crystal & symmetry & case & method & remark & result & measured \\
\hline
Y$_2$Rh$_2$Zn & #71 & (010) surface plane, 5.8 Å thick film & HSE06 & - & theoretical bandgap 0.00 eV & - \\
La$_3$CrO & #221 & - & LDA & - & electronic density of states near the Fermi level (within about 0.4 eV) 1.075 states/eV per atom; spin polarisation near the Fermi level 5.41 %; largest on-site spin moment 3.909 μ_B & - \\
BaMg$_2$Ag$_4$ & #139 & neutral hydrogen interstitial defect ($\mathrm{H_{i}}$), 28-atom cell, chemical potentials of the pure elements & AM05 & doubtful: it includes the strain energy of another functional's geometry & formation enthalpy -0.01 eV & - \\
WCr$_3$Al$_2$C$_2$ & #156 & (11$\bar{2}$0) surface plane, 4.3 Å thick film & PET-OMat-S (machine-learned potential) & - & surface formation energy 2.60 J/m2 & - \\
Nb$_8$Rh & #139 & (110) surface plane, 6.8 Å thick film & TM & doubtful: it includes the strain energy of another functional's geometry & surface formation energy 2.89 J/m2 & - \\
Fe$_5$Sb$_4$ & #87 & (110) surface plane, 6.5 Å thick film & PBEsol+DMFT & - & highest long-lived on-site d-electron moment in the paramagnetic (PM) phase 1.759 μ_B; largest instantaneous d-electron local moment 2.274 μ_B & - \\
Ta$_{12}$AgIr$_{14}$ & #42 & - & r2SCAN & - & a-axis lattice constant 11.83 angstrom; b lattice parameter 12.07 angstrom; c 11.99 angstrom & - \\
TaCo$_2$B$_4$ & #71 & (001) surface plane, 12.4 Å thick film & PBEsol & - & electronic density of states near the Fermi level (within about 0.2 eV) 0.472 states/eV per atom & - \\
tetragonal MnV$_2$O$_4$ & #141 & - & PBEsol & not the ground state & electronic density of states near the Fermi level (within about 0.4 eV) 0.808 states/eV per atom; spin polarisation near the Fermi level 66.07 %; largest on-site spin moment 3.938 μ_B & MnV2O4 (Fd-3m): ordered moment = 4.2 μB (for Mn, roughly, at 5 K, by neutron diffraction, on a powder) \\
Sr$_2$MgAu & - & (110) surface slab, thickness t ≈ 8 Å (ordered-cell indices), Cu substitution at the outermost Au sites & HSE06 & - & work function 2.55 eV & - \\
HfWSi & #62 & indium on the silicon site ($\mathrm{In_{Si}}$), 1-in-8 replacement & LDA & doubtful: it includes the strain energy of another functional's geometry & ΔE$_{sub}$ 2.75 eV & - \\
Sc$_4$InS$_2$ & #63 & neutral indium vacancy ($\mathrm{V_{In}}$), calculated in a cell of 28 atoms & HSE06 & - & electronic density of states near the Fermi level (within about 0.4 eV) 0.505 states/eV per atom & - \\